{"compound": "BN", "system": "isolated sheet", "method": "DFT-LDA", "EA [eV]": 1.47}
{"compound": "4H-ZnS", "space_group": "P63mc", "system": "(10-10) surface, 13.3 Å film", "method": "PBEsol+D3", "EA [eV]": 3.87, "experiment": "ZnS (phase not stated): electron affinity 3.9 eV (300 K)"}
{"compound": "InP", "system": "(110) facet, d_slab = 22.9 Å", "method": "HSE06@PBE", "EA [eV]": 3.99, "experiment": "electron affinity 4.4 eV ((110) face, derived from the photoelectric threshold)"}
{"compound": "ordered InTe0.5Se0.5", "space_group": "R3m, #160", "system": "isolated sheet, 2-layer", "method": "DFT-LDA", "remark": "doubtful", "EA [eV]": 4.48}
{"compound": "rock-salt CaSe", "system": "(001) facet, d_slab = 5.9 Å", "method": "DFT-LDA", "EA [eV]": 2.86, "experiment": "CaSe (Fm-3m): electron affinity 2.32 eV (temperature dependence of conductivity and thermionic emission)"}
{"compound": "wurtzite AlSb", "space_group": "P63mc", "system": "(11-20) surface, 8.7 Å film", "method": "HSE06@PBE", "EA [eV]": 3.50, "experiment": "AlSb (zincblende, F-43m): electron affinity 3.65 eV"}
{"compound": "galena (PbS)", "space_group": "Fm-3m", "system": "(001) surface, 9.0 Å film", "method": "GGA-PBE", "EA [eV]": 3.50, "experiment": "PbS (Fm-3m): electron affinity 4.6 eV (300 K)"}
{"compound": "Sn2NBr", "space_group": "Pmn21", "system": "sheet, 2 layers", "method": "PBE0@PBE", "EA [eV]": 4.51}
{"compound": "beta-Ga2O3", "space_group": "C2/m", "system": "(100) surface, 17.9 Å film", "method": "PBEsol+D3", "EA [eV]": 4.86, "experiment": "electron affinity 4 eV (single crystal, (100) face, photoemission spectroscopy)"}
{"compound": "Pb3SSeTe", "space_group": "P3m1, #156", "system": "(11-20) facet, d_slab = 6.5 Å", "method": "GGA-PBEsol", "EA [eV]": 4.05}
{"compound": "ordered Sb2Se0.5Te2.5", "system": "isolated sheet", "method": "HSE06@PBE", "EA [eV]": 4.22}
{"compound": "Y2Sc2Si3", "space_group": "P-6m2, #187", "system": "(11-20) facet, d_slab = 4.7 Å", "method": "GGA-PBE", "EA [eV]": 2.78}
{"compound": "ordered Si0.5Ge0.25Sn0.25", "space_group": "R3m, #160", "system": "(11-20) facet, slab thickness 4.1 Å, H-passivated", "method": "r²SCAN", "EA [eV]": 2.90}
{"compound": "InGaMgO4", "space_group": "R3m, #160", "system": "(11-20) facet, d_slab = 8.4 Å", "method": "HSE", "EA [eV]": 3.59}
{"compound": "wurtzite CdSe", "system": "(10-10) facet, d_slab = 14.9 Å", "method": "HSE06@PBE", "EA [eV]": 4.40, "experiment": "CdSe (P63mc): electron affinity 4.95 eV (approximate value)"}
{"compound": "Na4OBr2", "space_group": "I4/mmm, #139", "system": "(001) facet, d_slab = 7.3 Å", "method": "DFT-LDA", "EA [eV]": 2.34}
{"compound": "β-InGaO3", "system": "(100) facet, d_slab = 12.9 Å", "method": "GGA-PBE", "EA [eV]": 4.99}
{"compound": "γ-GaSe", "space_group": "R3m", "system": "sheet, 4 layers", "method": "r2SCAN+rVV10", "remark": "doubtful", "EA [eV]": 3.91, "experiment": "GaSe (phase not stated): electron affinity 3.35 eV"}
{"compound": "TiSiC2", "space_group": "R3m", "system": "(11-20) surface, 9.6 Å film", "method": "GGA-PBE", "EA [eV]": 3.46}
{"compound": "zincblende MgSe", "system": "(110) facet, d_slab = 8.4 Å", "method": "PBE+D3(BJ)+SOC", "EA [eV]": 3.46}
{"compound": "AlGaO3", "space_group": "R3c, #161", "system": "(11-20) facet, d_slab = 9.7 Å", "method": "HSE06@PBE", "EA [eV]": 4.24}
{"compound": "WMo2S6", "space_group": "Cm, #8", "system": "isolated sheet, 2-layer", "method": "HSE06@PBE", "remark": "doubtful", "EA [eV]": 3.75}
{"compound": "Sn2Ge2S3Te", "space_group": "Pm, #6", "system": "isolated sheet, 2-layer", "method": "rev-vdW-DF2", "remark": "doubtful", "EA [eV]": 4.58}
{"compound": "Cd3ZnSe2Te2", "space_group": "Cm, #8", "system": "(010) facet, d_slab = 11.1 Å", "method": "rSCAN", "EA [eV]": 4.12}